Simulation summary

[TM] ZnK2Se2 (Ibam): calculated band gap = 2.42 eV [experimental value: band gap = 3.4 eV (powder, diffuse reflectance)]
[HSE] SrPtSb2 (Cmmm) (remark: without LO-TO splitting): top optical phonon = 190 cm⁻¹
[GGA-PBEsol] SnGe3Si2N8 (R-3m): bulk modulus = 245 GPa
[r2SCAN+rVV10] WOBr2I2 (C2/m) (remark: without LO-TO splitting): top optical phonon = 489 cm⁻¹
[GGA-PBEsol] Cd3Zn3SeTe5 (P3m1): calculated band gap = 0.27 eV
[HSE] B3AlSb3As (Amm2), P = 1.5 GPa: lowest optical phonon at the zone centre (negative if imaginary) = 80.21 cm⁻¹
[SevenNet-0 (machine-learned potential)] Al3N2P (P3m1): shear modulus (Hill average) = 53.36 GPa, Young's modulus (Hill average) = 141.3 GPa, elastic constant C11 = 180.1 GPa, elastic constant C12 = 78.59 GPa, elastic constant C13 = 108.4 GPa, elastic constant C33 = 320.1 GPa
[r²SCAN] ScInS2 (P63/mmc): volume = 22.5 Å³ per atom
[GFN1-xTB (tight binding)] SiGe4C (P3m1), ε_[1-100] = +0.75%, uniaxial: volume = 20.4 Å³ per atom
[LDA] NiFeMn2 (Pmm2): density of states within about 0.2 eV of the Fermi level = 1.134 states/eV per atom, mean Fermi velocity = 2.278 10⁵ m/s, shear modulus (Hill average) = 156.6 GPa, Young's modulus (Hill average) = 404.3 GPa, Poisson's ratio (Hill average) = 0.291, longitudinal speed of sound in a polycrystal = 7.506 km/s
[r²SCAN] YSc4InN6 (P-3m1): volume = 12.2 Å³ per atom
[HSE] BeZn4S2Se3 (R3m): volume = 20.7 Å³ per atom
[HISS] GaPt2TiSr (I-4m2), under biaxial strain of -1% in the (001) plane: volume = 19.8 Å³ per atom
[r²SCAN] AgPd4Y (F-43m): lowest optical phonon at the zone centre (negative if imaginary) = 55.80 cm⁻¹, electron-phonon coupling constant λ = 0.470, electrons' mean free path at 300 K = 4.507 nm
[GGA-PBEsol] Sn2Cd2PAs3 (C2): shear modulus (Hill average) = 24.80 GPa, Young's modulus (Hill average) = 64.97 GPa, Poisson's ratio (Hill average) = 0.310, longitudinal speed of sound in a polycrystal = 4.053 km/s, transverse speed of sound in a polycrystal = 2.127 km/s, elastic Debye temperature = 235.5 K
[r2SCAN+D4] CdZn2Se2Te (Cmc2_1) (remark: without LO-TO splitting): top optical phonon = 217 cm⁻¹